Calculated properties

compound & symmetry & functional & remark & volume [Å³ per atom] & experiment \\
\hline
Au$_{5}$Ca$_{6}$Pd & Cmmm, No. 65 & SevenNet-0 (machine-learned potential) & - & 24.1 & - \\
Cd$_{2}$In$_{2}$O$_{5}$ & R3m, No. 160 & PBEsol & - & 14.6 & - \\
C$_{2}$Sc$_{2}$V & C2/c, No. 15 & r2SCAN & - & 13.6 & - \\
CFFrO$_{3}$Pb & P$\bar{6}$m2, No. 187 & PBEsol & - & 18.2 & - \\
RbLiSnCl6 & P312 & SevenNet-l3i5+D3(BJ) (machine-learned potential) & - & 29.0 & - \\
Al$_{2}$Mg$_{7}$Zn$_{2}$ & C2/m, No. 12 & r2SCAN & - & 19.5 & - \\
BiCdKNaSbZn & Cm, No. 8 & PET-OMat-S (machine-learned potential) & - & 31.1 & - \\
Mg2Co4As3P & Amm2 & MACE-MPA-0 (machine-learned potential) & - & 14.7 & - \\
GeNi$_{3}$ & I4/mmm, No. 139 & PBEsol & - & 11.0 & - \\
BaLaNO & Pca2$_{1}$, No. 29 & r²SCAN+D3(BJ) & doubtful: it relaxed to a cell whose proportions differ from the given one's by over 8% & 23.1 & - \\
chalcopyrite CuGaSe$_{2}$ & - & PBEsol+D3 & - & 21.5 & volume 21.76 Å³/atom (293 K, diffraction) \\
NiAs-type AlP & P63/mmc & LDA & - & 15.6 & - \\
GePtTe & P2$_{1}$3, No. 198 & PET-OMat-S (machine-learned potential) & - & 21.2 & - \\
Ca3In2As4 & C2/m & HSE06 & - & 28.2 & - \\
ordered Hg$_{0.25}$Zn$_{0.75}$S$_{0.75}$Se$_{0.25}$ & R3m, No. 160 & PBEsol & - & 21.4 & - \\
LaCu2Zn4 & I4/mmm & r2SCAN & - & 16.1 & - \\
Cl$_{4}$FIn$_{2}$V & P4/mmm, No. 123 & MACE-MPA-0 (machine-learned potential) & - & 27.9 & - \\
full-Heusler AlRu$_{2}$Ta & - & r2SCAN & - & 14.5 & - \\
PdTiZr & P4/nmm, No. 129 & EAM (force field) & doubtful: it relaxed to a cell whose proportions differ from the given one's by over 8% & 19.0 & - \\
FeIr$_{6}$Mn & P4/mmm, No. 123 & PBEsol & - & 13.3 & - \\
AlBaGaTe$_{4}$ & P4/nbm, No. 125 & PBEsol & - & 33.7 & - \\
Sn$_{4}$Sr & Cmcm, No. 63 & PBEsol & doubtful: it relaxed to a cell whose proportions differ from the given one's by over 8% & 27.8 & volume 28.32 Å³/atom (293 K, diffraction) \\
CuLi$_{2}$Sn$_{2}$ & I4$_{1}$/amd, No. 141 & PBEsol & - & 18.4 & - \\
CGeSi$_{2}$ & Fmm2, No. 42 & PET-OMat-S (machine-learned potential) & - & 16.7 & - \\